First-principles data

Task: estimate the MACE-MPA-0 (machine-learned potential) result for IrRhZnSn in F-43m.
Answer: bulk modulus B 181 GPa

Task: estimate the DFT (r2SCAN) result for Be2Si2As3P in Pm.
Answer: bulk modulus B 83 GPa

Q: What does DFT (PBEsol) give for Fe4Ir4Mn4AlGa3 in P-43m?
A: The bulk modulus B is 192 GPa.

Q: What does PET-OMAD-S (machine-learned potential) give for ordered Ta0.25Nb0.75W2 in Cm?
A: The bulk modulus B is 245 GPa.

Task: estimate the DFT (PBEsol) result for CaCu2Al in P63/mmc.
Answer: bulk modulus B 59 GPa

Q: What does PET-OMat-S (machine-learned potential) give for LaPt2Zn4 in P42/mnm?
A: The bulk modulus B is 97 GPa.

Q: What does MACE-MPA-0 (machine-learned potential) give for NiZn2Al6 in P-62m?
A: The bulk modulus B is 77 GPa.

Task: estimate the r²SCAN+rVV10 result for CdSnAt4 in P21/m.
Answer: bulk modulus B 17 GPa

Q: What does PET-OMat-S (machine-learned potential) give for ordered Mo1.5W1.5Si in R32?
A: The bulk modulus B is 265 GPa.

Q: What does DFT (PBEsol) give for Zn2CdIn3P3Se3 in Cm?
A: The bulk modulus B is 63 GPa.

Q: What does DFT (PBEsol) give for La8Al2Ge in C2/m?
A: The bulk modulus B is 42 GPa.

Task: estimate the MEAM (force field) result for CoCu3 in C2/m.
Answer: bulk modulus B 162 GPa

Task: estimate the MACE-MPA-0 (machine-learned potential) result for Sr2SnO4 (strontium orthostannate) in Fddd.
Answer: bulk modulus B 70 GPa
Measurements on Sr2SnO4 (I4/mmm) find a bulk modulus of 122 GPa (powder, synchrotron XRD in a diamond anvil cell).

Q: What does DFT (PBEsol) give for ZrPdAg in I4mm?
A: The bulk modulus B is 150 GPa.

Q: What does hybrid DFT (HSE06) give for Ca2ZnNAs in P4/mmm?
A: The bulk modulus B is 77 GPa.

Q: What does DFT (PBEsol) give for Ag3CuZn12 in P4/mmm?
A: The bulk modulus B is 103 GPa.

Q: What does rVV10 give for Ga7AlTe3Se5 in P3m1?
A: The bulk modulus B is 29 GPa.

Task: estimate the DFT (r2SCAN) result for Ca4Ir4RuAu3 in P2/m.
Answer: bulk modulus B 137 GPa

Task: estimate the hybrid DFT (HSE06) result for Ru6Pt in P-3m1.
Answer: bulk modulus B 347 GPa

Task: estimate the DFT (PBEsol) result for Rh5NiIn6 in P2/m.
Answer: bulk modulus B 168 GPa

Q: What does DFT (PBEsol) give for FeCo3Ge in Cmcm?
A: The bulk modulus B is 219 GPa.

Task: estimate the Stillinger-Weber (force field) result for Cd2Zn3S2Te3 in R3m.
Answer: bulk modulus B 64 GPa

Task: estimate the MACE-MPA-0 (machine-learned potential) result for Rh8FeCo in Cmmm.
Answer: bulk modulus B 247 GPa

Q: What does DFT (PBEsol) give for Ga2Al2PSbAs2 in Pm?
A: The bulk modulus B is 68 GPa.